{"formula": "Ge2CO2", "case": "sheet, +3% biaxial strain in its plane", "xc": "PBE+D3(BJ)", "energy relative to the unstrained cell [meV/atom]": 18.10, "mean in-plane stress, positive in tension [N/m]": 4.713}
{"formula": "MgZnO2", "sg": "P4/mmm", "case": "+1.5% biaxial strain in the (001) plane", "xc": "PBEsol", "volume [Å³/atom]": 9.7}
{"formula": "Li₂Ag₄ZnPb", "sg": "#166", "case": "-3.6% biaxial strain parallel to (0001)", "xc": "PET-OMat-S (machine-learned potential)", "volume [Å³/atom]": 17.4}
{"formula": "LaYAl₂O₆", "sg": "#121", "case": "-0.5% biaxial strain parallel to (001)", "xc": "r²SCAN", "lattice constant a [Å]": 5.246, "lattice constant c [Å]": 7.577, "density [g/cm³]": 6.017, "mean distance to the nearest neighbour [Å]": 1.996, "shortest distance from Al to its first shell of neighbours [Å]": 1.890, "longest distance from Al to its first shell of neighbours [Å]": 1.894}
{"formula": "VZr₂CN₂", "sg": "#107", "xc": "MACE-MPA-0 (machine-learned potential)", "remark": "without LO-TO splitting", "top optical phonon [cm-1]": 616}
{"formula": "PtPd3Si4", "sg": "P4mm", "xc": "SevenNet-l3i5 (machine-learned potential)", "volume [Å³/atom]": 14.6}
{"formula": "SrBi", "sg": "Cmcm", "xc": "PBEsol", "density of states within about 0.2 eV of the Fermi level [states/eV per atom]": 0.735, "mean Fermi velocity [10⁵ m/s]": 3.996}
{"formula": "WCrN", "sg": "P4/nmm", "case": "-1% uniaxial strain along [110]", "xc": "PBEsol", "volume [Å³/atom]": 10.4}
{"formula": "TiSiO₄", "sg": "#31", "case": "at the lattice parameters of SnSiO₄", "xc": "SCAN", "hole mass (harmonic mean over directions) [m_e]": 1.635}
{"formula": "CdZrCSe", "sg": "P3m1", "case": "-1% uniaxial strain along [0001]", "xc": "r²SCAN", "volume [Å³/atom]": 22.8}
{"formula": "SnSiGe₂O₈", "sg": "#12", "case": "C2/m ordered phase, 33% dissimilar pairs", "xc": "rigid-ion Morse (force field)", "transverse speed of sound in a polycrystal [km/s]": 4.870, "elastic Debye temperature [K]": 755.9}
{"formula": "Ga₂Ge₂O₇", "sg": "#227", "xc": "MACE-MPA-0 (machine-learned potential)", "lowest optical phonon at the zone centre (negative if imaginary) [cm⁻¹]": -140.3}
{"formula": "cubic SrHfO₃", "xc": "PBE0@PBE", "computed band gap [eV]": 6.28, "experiment": "band gap = 6.1 eV (cubic perovskite)"}
{"formula": "Mo₂SSe₂Te", "sg": "#156", "case": "-2.25% uniaxial deformation along [0001]", "xc": "B3LYP", "computed band gap [eV]": 1.11}
{"formula": "ScAlO₃", "sg": "#161", "case": "+2% biaxial strain parallel to (0001)", "xc": "MACE-MPA-0 (machine-learned potential)", "volume [Å³/atom]": 10.3, "experiment": "unstrained ScAlO3 (Pnma): volume = 9.30 Å³/atom (diffraction)"}
{"formula": "FeIr6Pd", "sg": "P4/mmm", "xc": "PBE", "volume [Å³/atom]": 14.3}
{"formula": "TiSi4C5", "sg": "I-4m2", "xc": "vdW-DF-C09", "energy of formation [eV/atom]": -0.17}
{"formula": "MoTe2", "case": "sheet, +2.4% biaxial strain in its plane", "xc": "LDA", "computed band gap [eV]": 1.03}
{"formula": "Pt8GeSi7", "sg": "Pm", "case": "+3% biaxial strain in the (100) plane", "xc": "PBEsol", "lattice constant a [Å]": 5.454, "lattice constant b [Å]": 7.456, "lattice constant c [Å]": 6.112, "density [g/cm³]": 12.22, "mean distance to the nearest neighbour [Å]": 2.426, "shortest distance from Pt to its first shell of neighbours [Å]": 2.406}
{"formula": "NbMoS₄", "case": "ultrathin sheet, uniaxial strain of +1.5% in the sheet plane, transverse to the shortest primitive vector", "xc": "GFN1-xTB (tight binding)", "density of states within about 0.2 eV of the Fermi level [states/eV per atom]": 0.843, "energy relative to the unstrained cell [meV/atom]": 1.543, "uniaxial stress, positive in tension [N/m]": 0.967}
{"formula": "PbSb2O6-type CaSb₂O₆", "sg": "#162", "xc": "PBEsol", "computed band gap [eV]": 2.81, "experiment": "band gap = 3.6 eV (layered structure)"}
{"formula": "TaRuRhCo", "sg": "#47", "xc": "PET-OMat-S (machine-learned potential)", "shear modulus (Hill average) [GPa]": 125.2, "Young's modulus (Hill average) [GPa]": 320.9, "Poisson's ratio (Hill average)": 0.281, "longitudinal speed of sound in a polycrystal [km/s]": 5.575, "transverse speed of sound in a polycrystal [km/s]": 3.075, "elastic Debye temperature [K]": 424.2}
{"formula": "GeBiSbTe₄", "case": "ultrathin sheet", "xc": "HSE06@PBE", "remark": "doubtful", "ionization energy [eV]": 5.42}
{"formula": "GeNBr", "case": "ultrathin sheet", "xc": "HSE06@PBE", "electron affinity [eV]": 4.68}
{"formula": "CoAgAl", "sg": "#107", "xc": "PBE", "lattice constant a [Å]": 2.922, "lattice constant c [Å]": 9.833, "density [g/cm³]": 7.666, "mean distance to the nearest neighbour [Å]": 2.518, "shortest distance from Al to its first shell of neighbours [Å]": 2.397, "longest distance from Al to its first shell of neighbours [Å]": 2.397}
{"formula": "PbHg₃Se₂Te₂", "sg": "#160", "xc": "r²SCAN", "remark": "doubtful: it includes the strain energy of another functional's geometry", "energy of formation [eV/atom]": -0.18}
{"formula": "MnZn₃", "sg": "#221", "xc": "r²SCAN", "remark": "not the ground state; doubtful; without LO-TO splitting", "top optical phonon [cm-1]": 228}
{"formula": "WTi3O8", "sg": "C222", "case": "+1.5% biaxial strain in the (010) plane", "xc": "PBEsol", "remark": "doubtful: the average over energy may be far from the value at the Fermi level itself, and can even change the other way", "density of states within about 0.4 eV of the Fermi level [states/eV per atom]": 0.502, "spin polarisation near the Fermi level [%]": 25.72}
{"formula": "Cd₂Mn₃O₈", "sg": "#12", "xc": "LDA", "volume [Å³/atom]": 10.7, "experiment": "volume = 11.22 Å³/atom (diffraction)"}
{"formula": "H₂MnFeO₄", "sg": "#26", "case": "uniaxial strain ∥ [010]: -1.5%, transverse dimensions constant", "xc": "r²SCAN", "mean distance to the nearest neighbour [Å]": 1.386, "shortest distance from H to its first shell of neighbours [Å]": 0.993, "longest distance from H to its first shell of neighbours [Å]": 0.997}
{"formula": "Sc2InN3", "sg": "Immm", "case": "-2.4% biaxial strain in the (001) plane", "xc": "PET-OMAD-S (machine-learned potential)", "remark": "without LO-TO splitting", "top optical phonon [cm-1]": 571}
{"formula": "SnMgSTe", "sg": "#160", "case": "(0001) in-plane biaxial strain of -1.5%, no out-of-plane cell relaxation", "xc": "HSE06@PBE", "computed band gap [eV]": 0.37}